crystal	symmetry	case	measured	functional	remark	result
chalcopyrite GaCuSe2	-	under -1.6% of biaxial strain in the (001) plane	unstrained GaCuSe2 (chalcopyrite, I-42d): band gap = 1.68 eV	HSEsol	-	calculated max. energy gap near EF 1.270 eV; calculated energy gap between occupied and unoccupied states 1.270 eV
galena (PbS)	-	neutral lead-on-sulfur antisite (PbS), 32-atom cell, Pb-rich	-	PET-MAD-S 1.6 (machine-learned potential)	-	defect formation enthalpy ΔHf 1.68 eV
Sn4Se5S3	Cm	-	-	DFT-PBE	-	mass density 4.993 g/cm³; mean distance to the closest neighbouring atom 2.668 angstrom; lattice parameter along the a axis 13.28 angstrom; unit cell dimension b 7.603 angstrom; length of lattice vector c 7.793 angstrom; angle β between the conventional lattice vectors a and c 125.3 °
GaAl3As4	P-43m	-	-	DFT-PBE	doubtful	mean atomic volume 23.7 Å³ per atom
NiSi	Pmmn	-	NiSi (Pnma): volume = 12.15 Å³/atom (diffraction)	DFT (r2SCAN)	-	mean atomic volume 11.3 Å³ per atom
TiHfO4(001) surface	P2/c	7.7 Å film	-	DFT-PBE	-	surface energy 1.05 J/m^2
AlGaSb2(11-20) surface	P3m1	6.6 Å film	-	DFT-PBE	-	mean distance to the closest neighbouring atom 2.676 angstrom; vertical distance between the film's topmost and bottommost nuclei 4.882 angstrom; minimum interatomic distance 2.656 angstrom
ZrSeTe	P3m1	neutral hydrogen interstitial defect (H_i), 27-atom cell, from the pure elements	-	MACE-MPA-0 (machine-learned potential)	doubtful: it includes the strain energy of another functional's geometry	defect formation enthalpy ΔHf 0.45 eV